With vdW-DF-cx, we obtain for Li₄SiCPN₃ (space group Amm2) a ΔEf of -0.37 eV per atom.
With LDA, we obtain for the (010) surface of TaNbSb2 (space group Imm2) (7.5 Å film) (remark: doubtful: it includes the strain energy of another functional's geometry) a γ_surf of 2.03 J/m².
With r2SCAN, we obtain for ordered Mg₀.₅Zn₀.₅Se(101̄0) surface (space group R3̄m) (slab thickness = 5.5 Å) a γ_surf of 0.43 J/m².
Calculations on Nb₂SiC (space group P4/mmm) with optB88-vdW yield a DOS within ~0.2 eV of EF of 0.535 states/eV per atom and a Fermi-surface average of vF of 5.562 10⁵ m/s.
Calculations on tetragonal hafnium oxide with r2SCAN (remark: doubtful: it includes the strain energy of another functional's geometry) yield a ΔEf of -3.88 eV per atom. Measurements on HfO2 (phase not stated) find a formation enthalpy of -271 kcal/mol (298 K).
Calculations on TaTiSi₂(112̄0) surface (space group P6̄m2) (slab thickness = 4.4 Å) with PET-OMAD-S (machine-learned potential) yield a γ_surf of 1.98 J/m².
With PBEsol, we obtain for the (110) surface of NbP (space group I41md) (8.2 Å film) a mean NN distance of 2.460 Å, a film thickness measured between the outermost atomic centers of 7.147 Å and a separation of the closest pair of atoms of 2.380 Å.
Calculations on ilmenite cadmium metastannate(0001) surface (space group R3̄) (slab thickness = 4.9 Å) with PBE yield an E_vac − E_VBM of 5.90 eV.
With vdW-DF-C09, we obtain for AuAgK₄SbAs (space group Cm) (remark: doubtful) a hole eff. mass (directional harmonic avg.) of 1.765 m0.
Calculations on potassium tellurite (space group P3̄) with PBEsol yield a mean high-frequency relative permittivity of 2.910, a mean long-wavelength refractive index of 1.706 and an extraordinary minus ordinary refractive index of -0.065.
Calculations on GaAl₂P₂As(112̄0) surface (space group P3m1) (slab thickness = 7.8 Å) with SCAN (remark: doubtful: it includes the strain energy of another functional's geometry) yield a γ_surf of 0.93 J/m².
With PBEsol, we obtain for RuCuAl4 (space group I422) a DOS within ~0.4 eV of EF of 0.487 states/eV per atom.
With LDA, we obtain for a nanosheet of Sn₃HfS₈ (space group P3̄m1) (number of layers: 1) an EA of 6.12 eV.
Calculations on a nanosheet of graphite (carbon) (space group P6₃/mmc) (5L) with rev-vdW-DF2 yield a mean NN distance of 1.423 Å, a thickness between the outermost atoms of 13.34 Å and an avg. interlayer spacing of 3.336 Å.
With PBE, we obtain for a (010)-oriented film of AlBa₂As (roughly 8 angstroms thick, using the ordered phase's crystallographic axes) a calculated energy band gap of 0.00 eV.
With HSE06@PBE, we obtain for a nanosheet of beta-gallium selenide (space group P6₃/mmc) (number of layers: 1) a calculated energy band gap of 2.85 eV. Experimentally, GaSe (P63/mmc) has a band gap of 2.3 eV (film, 3 layers, 77 K, scanning tunnelling spectroscopy).